Calculated properties

dinickel boride (Ni2B) (I4/mcm), at a pressure of 6 GPa by DFT (LDA) → electronic density of states near the Fermi level (within about 0.2 eV) 0.595 states/eV per atom
MgCu2GeSe4 (I-42m), +3% uniaxial strain along [001], other dimensions held by DFT-r2SCAN → computed minimum direct energy gap 0.318 eV
TaNbRu4Pt2 (I4/mmm) by SevenNet-0 (machine-learned potential) → mean atomic volume 15.2 Å³ per atom
WC-type ruthenium monoboride by DFT-r2SCAN → unit-cell edge length a 2.857 Å, cell length c 2.845 Å, mass density 9.242 g/cm3, average nearest-neighbor distance ⟨dNN⟩ 2.178 Å, minimum first-shell distance around Ru 2.178 Å, longest Ru–X distance (X = first-shell neighbor) 2.178 Å [measured: a = 2.851, c = 2.855 Å (experimental value quoted from the source's ref. 10)]
Ag3SbS2Te2 (C2) by HISS → mean atomic volume 28.4 Å³ per atom
hexagonal tungsten carbide, +3% (11-20) biaxial strain by AM05 (remark: without LO-TO splitting) → top zone-centre optical mode 596 1/cm
Li3Te (Pm-3m) by DFT (LDA) → electronic density of states near the Fermi level (within about 0.2 eV) 0.162 states/eV per atom
CdZnSSe (P3m1) by DFT-HSE06 → computed energy band gap 2.19 eV [measured: Cd0.5Zn0.5S0.5Se0.5 (wurtzite, P63mc): band gap = 2.45 eV (film, 300 K, optical transmission)]